Simulation summary

Task: estimate the DFT (r2SCAN) result for CdAlSbSe (I212121, no. 24).
Answer: net magnetic moment 0.00 μB per atom

Task: estimate the r2SCANh result for Sr2Si5N8 (Pmn21, no. 31).
Answer: net magnetic moment 0.00 μB per atom

Task: estimate the DFT (r2SCAN) result for Eu2IrH4 (I4/mmm).
Answer: net magnetic moment 2.06 μB per atom

Q: What does DFT (r2SCAN) give for Tb2MgGe2 (P4/mbm, no. 127) (remark: 4f moments left out)?
A: The net magnetic moment is 0.00 μB per atom.

Q: What does DFT (r2SCAN) give for MnFe4Si3 (Amm2, no. 38) (remark: the magnetic order is undecided)?
A: The net magnetic moment is 1.31 μB per atom.
When MnFe4Si3 (alloy, P63/mcm) is measured, the saturation moment per atom is 0.9523 μB (20 K, vibrating-sample magnetometry).

Task: estimate the DFT (r2SCAN) result for W2N (P63/mmc, no. 194).
Answer: net magnetic moment 0.00 μB per atom

Q: What does DFT (r2SCAN) give for ScV2Ga4 (I4/mmm, no. 139)?
A: The net magnetic moment is 0.00 μB per atom.

Q: What does r2SCAN+rVV10 give for SmBr3 (Cmcm, no. 63) (remark: 4f moments left out)?
A: The net magnetic moment is 0.00 μB per atom.